## Al3Ni2Pt (space group Cmmm, #65), (100) facet, t_film = 8.3 Å
GGA-PBEsol results
average nearest-neighbor distance ⟨d_NN⟩: 2.467 Å
slab thickness between the outermost nuclei: 6.312 Å
minimum interatomic distance: 2.401 Å

## rock-salt ZrN (space group Fm-3m)
r²SCAN results
near-Fermi-level density of states (DOS, window half-width ≈ 0.4 eV): 0.322 states/eV per atom

## ScGe (space group Cmcm), (010) surface, 15.2 Å film
GGA-PBE results
work function Φ: 2.83 eV

## MgCuAl2 (space group Cmcm), (010) surface, 9.2 Å film
r²SCAN results
remark: doubtful
near-Fermi-level density of states (DOS, window half-width ≈ 0.2 eV): 0.369 states/eV per atom

## BiGe2SbTe5 (space group Cm, #8), (010) facet, t_film = 12.1 Å
GGA-PBEsol results
electron affinity χ: 4.11 eV

## cubic tantalum carbide, (110) facet, t_film = 6.3 Å
GGA-PBEsol results
near-Fermi-level density of states (DOS, window half-width ≈ 0.2 eV): 0.410 states/eV per atom

## Sc3InGaN5 (space group Cm)
GGA-PBE results
D_calc: 5.619 g/cm3
average nearest-neighbor distance ⟨d_NN⟩: 2.188 Å
lattice parameter along the a axis: 10.07 Å
b-axis lattice constant: 4.539 Å
unit-cell parameter c: 7.086 Å
β (conventional cell): 134.7 degrees

## IrNiGeSi (space group Pmm2), (110) surface, 9.1 Å film
r²SCAN results
work function Φ: 4.86 eV

## BaHfO2 (space group R3m, #160)
MACE-MPA-0 (machine-learned potential) results
lowest zone-center optical phonon frequency (negative if imaginary): -27.87 cm^-1

## calcium carbonate (CaCO3) (space group Pnma, #62)
PBE+D3(BJ) results
remark: doubtful: it includes the strain energy of another functional's geometry
E_f: -2.32 eV atom⁻¹
experiment: formation enthalpy -1207 kJ/mol (orthorhombic)

## Ge2S3SeSn2, free-standing 2D crystal
GGA-PBEsol results
calculated band gap: 0.73 eV

## Ta2BP (space group R-3m), (11-20) surface, 6.7 Å film
r2SCAN+rVV10 results
work function Φ: 4.57 eV

## HfN2Ti (space group P4/mmm, #123), (110) facet, t_film = 8.7 Å
GGA-PBE results
work function Φ: 2.24 eV

## TiVSi4 (space group F222)
LDA results
remark: doubtful: it includes the strain energy of another functional's geometry
E_f: -0.59 eV atom⁻¹

## GaAlP2 (space group P3m1), (11-20) surface, 7.6 Å film
PBE+D3(BJ) results
remark: doubtful: it includes the strain energy of another functional's geometry
E_surf: 1.00 J m⁻²

## GeNi2Si (space group P2_1/m, #11), (001) facet, t_film = 11.3 Å
GGA-PBEsol results
average nearest-neighbor distance ⟨d_NN⟩: 2.288 Å
slab thickness between the outermost nuclei: 10.19 Å
minimum interatomic distance: 2.252 Å

## BiCdClO2 (space group P2_1/m, #11)
PBE+D3(BJ) results
average spacing between adjacent layers: 5.984 Å

## fcc silver, (111) facet, t_film = 4.8 Å
GGA-PBE results
average nearest-neighbor distance ⟨d_NN⟩: 2.933 Å
slab thickness between the outermost nuclei: 2.425 Å
minimum interatomic distance: 2.933 Å

## AlInSb2 (space group R3m, #160), germanium substitutional on aluminum (Ge_Al), in-plane biaxial strain of +0.75%, (0001) orientation (pseudocubic {111}), 1-in-7 substitution
PBEsol+D3 results
remark: doubtful: it includes the strain energy of another functional's geometry
energy of substitution: 1.01 eV

## AgLi2 (space group R3m, #160), (11-20) facet, t_film = 5.9 Å
GGA-PBE results
work function Φ: 3.02 eV

## tantalum diselenide (TaSe2) (space group C2/m, #12), free-standing 2D crystal, 2 monolayers
GGA-PBE results
work function Φ: 5.00 eV
experiment: TaSe2 (P63/mmc): work function 5.5 eV (film, 4 layers, in-situ ultraviolet photoemission)

## PtS2Se2Zr (space group Pm, #6), free-standing 2D crystal, 2 monolayers
HSE06@PBE results
calculated band gap: 0.95 eV

## O4SnZr (space group Cmmm, #65), aluminum substitutional on tin (Al_Sn), on 1 of 4 sublattice sites
LDA results
lattice parameter along the a axis: 6.710 Å
b-axis lattice constant: 6.751 Å
unit-cell parameter c: 3.159 Å
⟨d_NN⟩ (dopant site, 6-fold coordination): 1.946 Å
ΔV_atom/V_atom: -2.752 %

## Au3In (space group Pmmn), (100) surface, 7.1 Å film
GGA-PBE results
work function Φ: 4.63 eV